Bi2O2Se (bismuth oxyselenide) in P-3m1 / r2SCAN+rVV10 / enthalpy of formation -1.0 eV atom⁻¹; vs measured: Bi2O2Se (I4/mmm): formation enthalpy = -438 kJ/mol (give or take 0.035, at 298 K, from decomposition pressures)
Rb2SnOSe2 in C2/m / r2SCAN+rVV10 / enthalpy of formation -1.3 eV atom⁻¹
AlGaPt in P4/mbm / r²SCAN / enthalpy of formation -0.6 eV atom⁻¹
GdBO3 (gadolinium borate) in P21/m / r²SCAN / enthalpy of formation -3.3 eV atom⁻¹